DFT results

FeSnRuO6 (P42nm) / r2SCAN / volume 11.0 Å³/atom
CaVxSn1−xO3 (x = 0.25) (Pnma), random-alloy phase / r2SCAN+U / volume 12.0 Å³/atom
GdxCa1−xTiO3 (x = 0.5) (Pnma), random-alloy phase / r2SCAN+U / volume 11.5 Å³/atom
Bi2Te2.267Se0.733 (R-3m), random alloy / r2SCAN+rVV10 / volume 33.6 Å³/atom
rhombohedral BiFeO3 (R3c) / r2SCAN+U / volume 12.5 Å³/atom; vs lab value: volume = 12.47 Å³/atom (295 K, diffraction)
CrP (Pnma) / r2SCAN / volume 13.9 Å³/atom; vs lab value: volume = 12.47 Å³/atom (diffraction)
Y0.5Pr0.5VO3 (Pnma), random alloy / r2SCAN+U / volume 11.7 Å³/atom
LiNbO3-type MgSnO3 / r2SCAN / volume 11.1 Å³/atom
A-type La2O3 / r2SCAN / volume 16.4 Å³/atom; vs lab value: La2O3 (Ia-3): volume = 18.62 Å³/atom (diffraction)
Ag2Ti2P2S11 (Pnma) / r2SCAN+rVV10 / volume 20.6 Å³/atom; vs lab value: volume = 20.68 Å³/atom (293 K, diffraction)
NixPd1−xGe (x = 0.25) (Pnma), random-alloy phase / r2SCAN / volume 15.5 Å³/atom
V0.25La0.75Pd3 (Pm-3m), random alloy / r2SCAN / volume 17.6 Å³/atom
InSbSeS2 (P21/m) / r2SCAN+rVV10 / volume 26.2 Å³/atom
Ti8GaC4 (I4/m) / r2SCAN / volume 13.3 Å³/atom
Y3GaS6 (Cmc21) / r2SCAN / volume 22.9 Å³/atom
Sc2(SO4)3 (R-3c) / r2SCAN / volume 14.8 Å³/atom; vs lab value: volume = 14.46 Å³/atom (diffraction)